First-principles data

DD-PBE0 predicts that tetragonal N [P4_2/mnm, tetragonal] has a calculated smallest direct gap of 14.60 eV. When N2 (Pa-3) is measured, the optical gap is 8.5 eV (film, 6 K, VUV absorption). HSE06+D3 predicts that trigonal HfW2S8 [P-3m1, trigonal] (remark: doubtful: it relaxed to a cell whose proportions differ from the given one's by over 8%) has a calculated smallest direct gap of 1.459 eV. r²SCAN+D3(BJ) predicts that C8H6I4 [P-1] (at 1.5 GPa) has a calculated smallest direct gap of 2.641 eV. HSE06 predicts that trigonal ordered CdS0.5Se0.25Te0.25 [P3m1, trigonal] has a calculated smallest direct gap of 0.839 eV. HSE06 predicts that orthorhombic CsLaCdTe3 [Cmcm, orthorhombic] (-0.75% uniaxial strain along [100]) has a calculated smallest direct gap of 2.459 eV, an energy relative to the unstrained cell of 0.327 meV/atom and a uniaxial stress, positive in tension of -0.296 GPa. PBEsol predicts that Cd2Mg4S5Se [P3m1] (+3% shear strain between [11-20] and [0001]) has a calculated smallest direct gap of 1.262 eV. HSE06+D3 predicts that tetragonal LiO2Br [P4_2/ncm, tetragonal] (+2.4% biaxial strain in the (001) plane) has a calculated smallest direct gap of 3.319 eV. Hartree-Fock gives monoclinic ordered In0.6Al0.2Ga0.2P0.4As0.6 [Pm, monoclinic] (-2.4% uniaxial strain along [001], other dimensions held) a calculated smallest direct gap of 6.830 eV.